DFT results

crystal & symmetry & case & measured & functional & remark & volume [Å³/atom] \\
\hline
RuCoPtNi & Pmmm & - & - & DFT (PBEsol) & not the ground state & 12.4 \\
CeO$_6$SnSr$_2$ & P4/mmm, No. 123 & P = 3 GPa & - & DFT (PBEsol) & - & 14.8 \\
B$_2$CoFe & Pmc2$_1$, No. 26 & - & - & WC & - & 7.7 \\
C$_3$Ge$_3$NbSi$_5$ & P3m1, No. 156 & (0001) plane strained biaxially by +2.4% & - & DFT (PBE) & - & 16.5 \\
AlB2-type tantalum diboride & P6/mmm, No. 191 & - & volume 8.98 Å³/atom (diffraction) & PET-OMAD-S (machine-learned potential) & - & 9.0 \\
CuPt-ordered AsGa$_2$P & - & - & - & GFN1-xTB (tight binding) & - & 23.2 \\
InSbSe$_2$Te & R3m, No. 160 & - & - & PBE+D3(BJ) & - & 27.5 \\
Rb2SrSnIBr5 & Pmmm & at 0.5 GPa & - & PET-MAD-S 1.6+D3(BJ) (machine-learned potential) & - & 40.5 \\
GeSi$_7$ & Pm, No. 6 & - & - & DFT (PBE) & - & 20.8 \\
TaW & Cmmm, No. 65 & -1.5% uniaxial strain parallel to [100] & - & DFT (PBEsol) & - & 16.4 \\
AlGa$_2$InO$_6$ & R3, No. 146 & - & - & DFT (PBEsol) & - & 10.2 \\
L10 iron platinum & P4/mmm, No. 123 & - & volume 13.80 Å³/atom (diffraction) & EAM (force field) & - & 12.8 \\
wurtzite SiGe & P63mc & - & - & DFT (PBEsol) & - & 21.2 \\
Al$_2$GaO$_6$Sc & R3, No. 146 & - & - & DFT (PBEsol) & - & 9.6 \\
As$_2$B$_3$InN$_2$ & R3m, No. 160 & P = 16 GPa & - & PET-OMat-S (machine-learned potential) & - & 11.4 \\
FeH$_4$Ni & Cmmm, No. 65 & - & - & DFT (PBEsol) & - & 6.2 \\